With r²SCAN, we obtain for MoOs3Si2 in No. 123 a mean atomic volume of 13.4 A^3/atom.
With r²SCAN, we obtain for LiRh6P4 in No. 187 a mean atomic volume of 13.6 A^3/atom.
Experiment gives TlFe3Te3 (P63/m) a volume of 22.84 Å³/atom (diffraction). Calculations on TlFe3Te3 in No. 176 with r²SCAN+rVV10 yield a mean atomic volume of 22.8 A^3/atom.
Calculations on FeCoSi in No. 62 with r²SCAN yield a mean atomic volume of 11.0 A^3/atom.
With r²SCAN, we obtain for K3Fe2F8 in No. 139 a mean atomic volume of 17.6 A^3/atom.
Calculations on LiMnCrCl6 in No. 146 with r²SCAN yield a mean atomic volume of 21.4 A^3/atom.
Calculations on Ta3IrB6 in No. 38 with GGA-PBE yield a mean atomic volume of 9.9 A^3/atom.
In the lab, NdNbO4 (C2/c) shows a volume of 13.22 Å³/atom (diffraction). With r²SCAN, we obtain for M-NdNbO4 a mean atomic volume of 13.4 A^3/atom.
Calculations on Co2S3 in No. 167 with r²SCAN yield a mean atomic volume of 13.9 A^3/atom.
Calculations on SiPN in No. 62 with HSEsol yield a mean atomic volume of 13.8 A^3/atom.
Calculations on BaMnF6 in No. 166 with GGA-PBE yield a mean atomic volume of 14.5 A^3/atom.
With r²SCAN, we obtain for LiHgMoO4 in No. 2 a mean atomic volume of 15.3 A^3/atom.
In experiments on HfGeTe (P4/nmm), the volume is 21.22 Å³/atom (diffraction). Calculations on HfGeTe in No. 129 with r²SCAN+rVV10 yield a mean atomic volume of 21.1 A^3/atom.
Experimentally, CuAlSe2 (I-42d) has a volume of 21.54 Å³/atom (diffraction). Calculations on CuAlSe2 in No. 112 with r²SCAN yield a mean atomic volume of 21.6 A^3/atom.
When ZrSe3 (P21/m) is measured, the volume is 23.89 Å³/atom (diffraction). Calculations on ZrSe3 in No. 11 with GGA-PBE yield a mean atomic volume of 26.6 A^3/atom.
Calculations on Mn2O3(OH) in No. 9 with r²SCAN+U yield a mean atomic volume of 8.7 A^3/atom.
Calculations on LuMgRhSn in No. 216 with GGA-PBE yield a mean atomic volume of 20.2 A^3/atom.
Calculations on BiPoF in P3m1 with r²SCAN+rVV10 yield a mean atomic volume of 25.9 A^3/atom.
With r²SCAN+U, we obtain for BaMg2Mo3O12 in No. 176 a mean atomic volume of 17.4 A^3/atom.
Calculations on AgAlCl5 in C2/m with r²SCAN+rVV10 yield a mean atomic volume of 26.6 A^3/atom.
Calculations on KRuO3 in No. 148 with GGA-PBE yield a mean atomic volume of 15.1 A^3/atom.
In the lab, CaCO3 (P-1) shows a volume of 11.35 Å³/atom (293 K, diffraction). Calculations on CaCO3 in No. 2 (treated as non-magnetic) with r²SCAN+rVV10 yield a mean atomic volume of 11.7 A^3/atom.
With r²SCAN, we obtain for K2PdBi2 in Cmcm a mean atomic volume of 37.4 A^3/atom.
Calculations on Cd2SiO4 in Fddd with GGA-PBE yield a mean atomic volume of 13.0 A^3/atom.
Experiment gives MnFe2O4 (Fd-3m) a volume of 10.96 Å³/atom (diffraction). Calculations on MnFe2O4 in No. 74 with PBE+U yield a mean atomic volume of 11.3 A^3/atom.
With r²SCAN, we obtain for U3Si2 in P4/mbm a mean atomic volume of 21.9 A^3/atom.
Calculations on Na4WFe2As4 in I-42m with r²SCAN+rVV10 yield a mean atomic volume of 20.5 A^3/atom.
With r²SCAN, we obtain for K7Te8 in P2/m a mean atomic volume of 43.5 A^3/atom.
With GGA-PBEsol, we obtain for TlFe2S2 in No. 139 a mean atomic volume of 16.8 A^3/atom.
With GGA-PBE, we obtain for W8AlGe in R-3m a mean atomic volume of 15.8 A^3/atom.
With GGA-PBE, we obtain for NiS3 in No. 129 a mean atomic volume of 31.1 A^3/atom.
Calculations on K2NaP in No. 194 with LAK yield a mean atomic volume of 29.6 A^3/atom.